Computed values

Within PBEsol+U, tetragonal CdFe₂O₄ in I4₁/amd, #141 is found to have a largest atomic spin magnetic moment of 3.924 μ_B.
orthorhombic CoCu₃ in Cmmm, #65 was studied in GGA-PBEsol (remark: without LO-TO splitting), where its top zone-centre optical mode equals 279 1/cm.
MnFeCo3Ni3 in P4mm (+4.5% uniaxial strain along [001]) was studied in GGA-PBEsol, where its magnetic moment per atom equals 1.38 μB/atom.
Within GGA-PBE, monoclinic BrHgN in P2₁/c, #14 (P = 4 GPa) is found to have a direction-averaged hole mass mh (harmonic mean) of 0.484 m_0.
Within WC, monoclinic O₉Pb₃TiZr₂ in Pm, #6 is found to have an E_form of -2.57 eV/atom.
Within r²SCAN, Heusler Ga₂IrLi (under biaxial strain of -1.5% in the (001) plane) is found to have a DOS within ~0.2 eV of EF of 0.356 states/eV per atom, an avg. Fermi velocity vF of 8.646 10⁵ m/s, an energy relative to the unstrained structure of 0.652 meV/atom and an average in-plane normal stress (+ tensile, − compressive) of -0.629 GPa.
As measured, Li2O (antifluorite, Fm-3m) has a highest zone-centre phonon of 520 cm⁻¹ (powder, Raman spectroscopy). cubic Li₂O in Pn3̄m, #224 was studied in GGA-PBE (remark: without LO-TO splitting), where its top zone-centre optical mode equals 724 1/cm.
Within GGA-PBEsol, trigonal AsGa₃P₂ in P3m1, #156 (remark: doubtful) is found to have a ⟨ε∞⟩ of 11.61 and a static refractive index n(0) averaged over directions of 3.408.
Within SevenNet-0+D3(BJ) (machine-learned potential), monoclinic As₂Ga₂In₂PSb in C2, #5 (ε_[010] = +1%, uniaxial) is found to have a mean atomic volume of 26.2 Å^3/atom.
tetragonal B₂Te₅ in I4/m, #87 was studied in GGA-PBEsol, where its crystal density equals 6.155 g cm⁻³, its mean NN distance equals 2.387 Å, its a equals 7.642 Å, its cell parameter along the c axis equals 6.094 Å and its mean distance between the boron site and the 4 closest atoms equals 2.282 Å.
Within GGA-PBEsol, monoclinic CNbTa in P2/m, #10 (under biaxial strain of +0.5% in the (001) plane) is found to have a DOS within ~0.2 eV of EF of 0.310 states/eV per atom, an energy relative to the unstrained structure of 0.857 meV/atom and an average in-plane normal stress (+ tensile, − compressive) of 2.388 GPa.
Within SevenNet-l3i5 (machine-learned potential), tetragonal O₆PbSn₂Zr in P4/mmm, #123 (remark: without LO-TO splitting) is found to have a top zone-centre optical mode of 743 1/cm.
rhombohedral AlO₃Sc in R32, #155 (with the lattice vectors of GaAlO₃) was studied in GGA-PBEsol, where its mean NN distance equals 1.873 Å and its mean distance between the scandium site and the 6 closest atoms equals 2.036 Å.
Ni2GeSi in P21/m (-0.8% biaxial strain in the (100) plane) was studied in GGA-PBEsol, where its longest Ge–X distance (X = first-shell neighbor) equals 2.775 Å and its strain component in the direction normal to (100) equals 0.899 %.
Within HSE06@PBE, tetragonal O₄Pb₂Sn in I4/mmm, #139 is found to have a theoretical Eg of 3.16 eV.
trigonal ordered In₀.₅Ga₀.₅P in P3m1, #156 (under biaxial strain of +0.8% in the (0001) plane) was studied in GGA-PBE, where its lowest ω_opt(Γ) (< 0 if imaginary) equals 61.38 1/cm.